DFT-LDA gives a two-dimensional crystal of 3R-MoS2 (#160) (2 layers) (remark: doubtful) a valence band maximum below the vacuum level of 5.64 eV. In experiments on MoS2 (2H monolayer, P63/mmc), the ionisation energy is 6.02 eV (monolayer, UPS). DFT (PBEsol) gives a (110) film of Li2AgPb (about 9 Å thick, with Sb for the outermost Pb) (remark: doubtful) a work function φ of 3.94 eV. DFT (PBEsol) gives Hf2Zr2CN3 (P-6m2) a lattice parameter along the a axis of 3.193 Å and a length of lattice vector c of 11.20 Å. DFT (PBE) predicts that a (11-20) slab of HfBaS3 (#156) (6.7 Å film) has a calculated minimum direct band gap of 2.078 eV. rev-vdW-DF2 predicts that a Sb dopant on a Te site in MoSeTe (#186) (1 in 8) has a lattice parameter along the a axis of 3.413 Å, a length of lattice vector c of 13.38 Å, a doped-site bond distance d_avg, averaged over the 3 nearest neighbours of 2.793 Å and a per-atom volume change ΔV/V_0 of -1.006 %. PET-MAD-S 1.6 (machine-learned potential) gives MoWC (#18) a mean atomic volume of 12.4 Å³/atom. DFT (PBEsol) predicts that AlGaInAs3 (#156) has a bulk modulus B of 65 GPa. PW91 gives Zn4Cd4Se3Te5 (#6) a calculated electronic band gap of 0.58 eV. DFT (PBEsol) gives the (111) surface of antifluorite Li2Se (Fm-3m) (10.3 Å film) an E_vac − E_CBM of 1.44 eV. HSE06@PBE predicts that a (010) slab of Au2S3 (#43) (7.2 Å film) has a calculated minimum direct band gap of 1.154 eV. DFT (PBEsol) gives neutral Cr on the Pb site (5-fold site) in Pb2CrO5 (#12) (32-atom cell, from the pure elements) (remark: doubtful: it relaxed to a cell whose proportions differ from the given one's by over 8%) an E_form of -0.24 eV. DFT (PBE) predicts that a (110) slab of Al2NiRu (about 10 Å thick) has a density of states within about 0.2 eV of the Fermi energy of 0.556 states/eV per atom. DFT (PBE) predicts that neutral Ba on the Zr site in ZrBaO3 (#65) (under +0.8% of biaxial strain in the (110) plane, 30-atom cell, from the pure elements) has an E_form of 9.19 eV. DFT (PBE) predicts that the (11-20) surface of In2Bi (P63/mmc) (8.3 Å film) has a surface formation energy of 0.26 J/m^2. DFT (PBE) predicts that W3GeSi5 (Fmm2) (remark: doubtful) has a density of states within about 0.2 eV of the Fermi energy of 0.106 states/eV per atom. DFT (PBEsol) predicts that ZrHf3Se8 (#164) (remark: doubtful: it includes the strain energy of another functional's geometry) has a formation enthalpy of -1.34 eV per atom. DFT (PBE) gives alpha-quartz GeO2 (P3221) (remark: doubtful: it includes the strain energy of another functional's geometry) a formation enthalpy of -1.57 eV per atom. As measured, it has a formation enthalpy of -537.6 kJ/mol (hexagonal). DFT (PBEsol) gives a (11-20) slab of SnPbTe2 (#166) (9.0 Å film) an E_vac − E_CBM of 3.98 eV. r2SCAN+D3(BJ) predicts that a Zn dopant on a Li site in antifluorite Li2O (1 in 16) has a cell spin magnetic moment of 0.969 μB and a highest spin moment of any atom of 0.206 μB. PET-OMat-S (machine-learned potential) gives a (110) slab of TiTaSi4 (#22) (6.2 Å film) a surface formation energy of 2.32 J/m^2. DFT (PBEsol) gives a neutral As vacancy (site 1 of 2) in Al3PAs2 (#156) (54-atom cell) (remark: doubtful: the moment doesn't fit the electron count, so bands are partly filled on this k-mesh) a calculated widest DOS gap near the Fermi level E_F of 0.808 eV and a calculated E_gap (HOMO-LUMO) of 0.000 eV. DFT (PBEsol) gives an As dopant on a Te site in sphalerite ZnTe (1 in 16) a substitutional energy of 1.04 eV. PET-OMat-S (machine-learned potential) predicts that a (001) slab of Bi2In2Ni3 (#12) (10.2 Å film) has a surface formation energy of 0.68 J/m^2. r2SCAN meta-GGA predicts that a S dopant on a Cl site in PbClI (#62) (1 in 8) has a cell spin magnetic moment of 1 μB and a highest spin moment of any atom of 0.263 μB. DFT (PBE) predicts that substitutional Ru in Co (#225) (12.5% Ru) has a density of states within about 0.4 eV of the Fermi energy of 1.291 states/eV per atom, a spin polarisation in the vicinity of the Fermi level of -43.18 %, a cell spin magnetic moment of 12.42 μB and a highest spin moment of any atom of 1.949 μB. DFT (PBE) gives a (11-20) slab of LaLi3CSe (#156) (4.0 Å film) a calculated electronic band gap of 0.50 eV. DFT (PBEsol) gives AlMnVB2 (#38) a lattice parameter along the a axis of 2.934 Å, a cell length b of 2.914 Å, a length of lattice vector c of 11.02 Å, a calculated density of 5.445 g cm⁻³, a ⟨d_NN⟩ of 2.016 Å and a minimum nearest-neighbour distance of 1.746 Å. DFT (PBE) predicts that a (100) slab of TaTiO4 (#119) (7.9 Å film) has a magnetic moment per atom of 0.06 μB per atom. DFT (PBEsol) gives ZnMg3Se2S2 (#8) a mean atomic volume of 23.4 Å³/atom. DFT (PBEsol) predicts that a (110) slab of PtFe (about 8 Å thick, with Co for the outermost Fe) has a ⟨d_NN⟩ of 2.538 Å, a thickness between the outermost atoms of 5.590 Å and a substituent–host NN distance in the slab of 2.520 Å. DFT (PBE) gives a Ti dopant on an Y site in InScYN3 (#156) (1 in 4) a lattice parameter along the a axis of 3.313 Å, a length of lattice vector c of 8.009 Å, a doped-site bond distance d_avg, averaged over the 6 nearest neighbours of 2.244 Å and a per-atom volume change ΔV/V_0 of -2.910 %. r2SCAN+D3(BJ) gives a sheet of Al2TeSe (R3m) (2 layers) (remark: doubtful) a valence band maximum below the vacuum level of 5.63 eV.